First-principles data

compound & symmetry & theory & calculated E$_g$ [eV] & experiment \\
\hline
Zn(HCO$_2$)$_2$ & Imm2 & HSE06 & 5.1 & - \\
Hg$_2$Sb$_2$Te$_3$ & R$\bar{3}$m & HSE06 & 0.0 & - \\
mercury gallium selenide (HgGa$_2$Se$_4$) & I$\bar{4}$2m & HSE06 & 1.6 & HgGa2Se4 (I-4): band gap 1.95 eV \\
NaSbSe$_2$ & Cc & HSE06 & 1.2 & NaSbSe2 (Fm-3m): band gap 1.3 eV (298 K, approximate) \\
ScBiSr$_2$O$_6$ & R$\bar{3}$ & G0W0 with spin-orbit coupling & 4.4 & - \\
BaTl$_2$O$_4$ & Pnma & HSE06 & 1.3 & - \\
KNN (KNaNb$_2$O$_6$) & R3 & DD-r2SCANH with spin-orbit coupling & 4.4 & - \\
cubic antiperovskite Ca3GeO & Pm-3m & HSE06 & 0.5 & Ca3GeO (Imma): optical gap 0.8 eV (from a Tauc plot for a direct gap, at room temperature, by diffuse reflectance, on a pressed powder) \\
Pt$_2$MgLiSb$_2$ & R3m & r²SCAN & 0.0 & - \\
calcium thiocyanate (Ca(SCN)$_2$) & Pm & an optimally tuned hybrid & 5.8 & - \\
CuTeS & P2$_1$3 & r²SCAN & 0.0 & - \\
MoZnTeO$_6$ & P2$_1$2$_1$2 & HSE06 & 4.3 & - \\